[PET-OMat-S (machine-learned potential)] ZrTaC2 (P3m1): mean atomic volume = 12.1 A^3/atom
[DFT (PBE)] Ga5InN6 (R3): calculated smallest valence-to-conduction band gap at the same k-point = 1.401 eV
[PBE+D3(BJ)] Cu2BiSbTe4 (P21/m): mean atomic volume = 28.6 A^3/atom
[DFT (PBE)] SrCuOS (Cmcm): mean atomic volume = 19.6 A^3/atom
[DFT-LDA] BiSbSe3 (R3m): C44 = 35.84 GPa
[PBE+U] V3Mn3Tl4O12 (F222): maximum local spin moment = 4.610 Bohr magnetons
[DFT (PBE)] rutile-type PdF2 (remark: doubtful: it includes the strain energy of another functional's geometry): enthalpy of formation = -1.04 eV/atom [expt.: formation enthalpy -495 kJ/mol (at 298 K, by solution calorimetry)]
[DFT (PBEsol)] TaCo2 (Fd-3m), +1% equibiaxial strain in (111), other strain components zero (remark: doubtful): average in-plane stress (tensile positive) = 6.011 GPa